Calculated properties

| Compound | Space group | Method | Result | lab value |
|---|---|---|---|---|
| ordered Hf1.5Zr0.5O | Imma | PBEsol | density of states within about 0.4 eV of the Fermi level 0.486 states/eV per atom; highest zone-centre vibration of the computed cell 523.1 cm⁻¹ | - |
| AgAlS2 (silver aluminium sulfide) | P3m1 | HSE06 | volume 18.3 Å³ per atom | volume = 18.14 Å³/atom (diffraction) |